First-principles data

At the HSE03 level, TiSnO4 (space group Pnc2) (-0.8% uniaxial strain along [010]) shows a calculated direct band gap of 4.217 eV. At the AM05 level, tetragonal hafnium germanate (space group I$\bar{4}$m2, no. 119) (under an applied pressure of 6 GPa) shows a calculated direct band gap of 3.619 eV. At the GGA-PBE level, tetragonal SnSi$_{4}$C$_{5}$ (space group I$\bar{4}$m2, no. 119) shows a calculated direct band gap of 1.229 eV. According to r2SCAN+rVV10, tetragonal niobium oxyphosphate (space group P4/nmm, no. 129) ([001], [100] shear strain component = +6.75%) has a calculated direct band gap of 3.932 eV. According to GGA-PBE, trigonal Al$_{3}$SbAs$_{2}$ (space group P3m1, no. 156) ((0001) biaxial strain, ε = -3%) has a calculated direct band gap of 0.596 eV. According to HSE06+D3(BJ), cubic perovskite CsHgF$_{3}$ (space group Pm$\bar{3}$m, no. 221) (biaxially strained by +2% in the (001) plane, cell otherwise fixed) has a calculated direct band gap of 4.228 eV. At the r2SCAN meta-GGA level, spinel hafnium(IV) nitride shows a calculated direct band gap of 1.449 eV. In the lab, Hf3N4 (I-43d) shows a band gap of 1.8 eV (at an unstated temperature, by x-ray absorption and emission). According to AM05, trigonal CdZnS$_{2}$ (space group P3m1, no. 156) ((0001) biaxial strain, ε = +1.2%) has a calculated direct band gap of 1.355 eV. At the HSE06 hybrid DFT level, cubic barium zirconate (space group Pm$\bar{3}$m, no. 221) ((111) biaxial strain, ε = +2%) shows a calculated direct band gap of 4.593 eV. Experiment gives unstrained BaZrO3 (cubic perovskite, Pm-3m) a smallest direct gap of 5.3 eV (Gamma-Gamma). At the HSE06@PBE level, orthorhombic Al$_{2}$B$_{4}$N$_{3}$P$_{3}$ (space group Amm2, no. 38) shows a calculated direct band gap of 2.070 eV. At the HSE06@PBE level, α-germanium nitride shows a calculated direct band gap of 3.743 eV. At the HSE06 hybrid DFT level, Lu2Si2O7 (space group Fd-3m) (on the lattice of Lu2Ti2O7) shows a calculated direct band gap of 5.814 eV. In the lab, unstrained Lu2Si2O7 (C2/m) shows an optical gap of 7.15 eV (10 K, exciton peak in synchrotron VUV luminescence excitation). According to r2SCAN meta-GGA, tetragonal Hf$_{2}$SnTiO$_{8}$ (space group I$\bar{4}$2m, no. 121) has a calculated direct band gap of 2.734 eV. According to r2SCAN0, trigonal SiGe (space group P3m1, no. 156) ((0001) biaxial strain, ε = +0.75%) has a calculated direct band gap of 2.365 eV. According to HSE06@PBE, a sheet of InGaS2 (+1.5% biaxial strain in its plane) has a calculated direct band gap of 2.744 eV. According to GW (G₀W₀@PBE), 4H-silicon carbide (+0.5% uniaxial strain parallel to [0001]) has a calculated direct band gap of 4.308 eV. Measurements on unstrained SiC (3C, F-43m) find a smallest direct gap of 6.0 eV (298 K).